BiSi2NbO8 (I-4m2, tetragonal), (100) face, 10.2-Å-thick slab by r2SCAN meta-GGA -> valence band maximum below the vacuum level 6.68 eV
ZrTi2NbN4 (R3m, rhombohedral), (11-20) face, 4.6-Å-thick slab by GGA-PBE (remark: doubtful: it includes the strain energy of another functional's geometry) -> surface energy σ 2.52 J/m²
CSi7 (Amm2), neutral O interstitial, 32-atom cell, C-rich by GGA-PBEsol -> E_f -3.15 eV
thorite (thorium(IV) silicate), (110) face, 10.1-Å-thick slab by GGA-PBEsol -> valence band maximum below the vacuum level 7.06 eV
GeSiCSn (R3m, rhombohedral), (11-20) face, 3.8-Å-thick slab by GGA-PBEsol -> valence band maximum below the vacuum level 4.92 eV
CoCu3Sn4 (P-3m1, trigonal) by GGA-PBEsol -> cell parameter a 4.013 angstrom, lattice constant c 10.17 angstrom, ρ 8.484 g/cm3, mean nearest-neighbour distance 2.569 angstrom, shortest interatomic distance 2.506 angstrom
NaSnP (P6_3mc, hexagonal), (11-20) face, 3.9-Å-thick slab by PBE0@PBE -> computed bandgap 2.07 eV [measured: bulk NaSnP (P63mc): band gap = 0.95 eV (powder, diffuse reflectance)]
VPtNi (Imm2, orthorhombic), (010) face, 9.1-Å-thick slab by GGA-PBE -> vacuum work function 4.56 eV
half-Heusler HfNiSi, (110) face, 8.1-Å-thick slab by GGA-PBEsol -> mean nearest-neighbour distance 2.383 angstrom, geometric slab thickness excluding atomic radii 6.159 angstrom, shortest interatomic distance 2.321 angstrom
NiAu (R-3m), neutral Ni vacancy, 32-atom cell, Au-rich by GGA-PBE -> E_f 0.82 eV
tetragonal WSi2 (I4/mmm), (001) surface, 3.9 Å film by GGA-PBE -> vacuum work function 4.52 eV [measured: WSi2 (I4/mmm): work function = 4.62 eV]
chalcopyrite copper indium selenide (I-42d, tetragonal), (110) face, 6.1-Å-thick slab by HSE06 hybrid DFT -> electron affinity χ 4.33 eV [measured: CuInSe2 (chalcopyrite, I-42d): electron affinity = 4.7 eV]
TiTaAlC (P-3m1), (11-20) surface, 6.2 Å film by r2SCAN meta-GGA -> surface energy σ 2.73 J/m²
Ta2AsP (Imm2) by r2SCAN meta-GGA -> DOS near EF (about ±0.4 eV) 0.178 states/eV per atom
monoclinic Ba2BiTaO6, (010) face, 9.0-Å-thick slab by AM05 -> electron affinity χ 3.11 eV
calcium fluoride hydride (F-43m, cubic), (110) face, 5.8-Å-thick slab by HSE06@PBE -> valence band maximum below the vacuum level 5.47 eV